| Crystal | Symmetry | System | observed | Functional | Result |
|---|---|---|---|---|---|
| LiC | Immm | - | a = 3.652, b = 4.831, c = 5.434 Å (diffraction, on the paper's own axes) | DFT-r2SCAN | a 3.606 Å; b-axis lattice constant 4.815 Å; cell length c 5.345 Å |
| Ta2W3Ge2Si8 | Fmm2 | Bi-for-Ge substitution (BiGe), 25% Bi doping | - | DFT-r2SCAN | a 4.652 Å; b-axis lattice constant 23.22 Å; cell length c 8.068 Å; average bond length at the dopant site (10 nearest neighbors) 2.747 Å; volumetric strain based on volume per atom 2.650 % |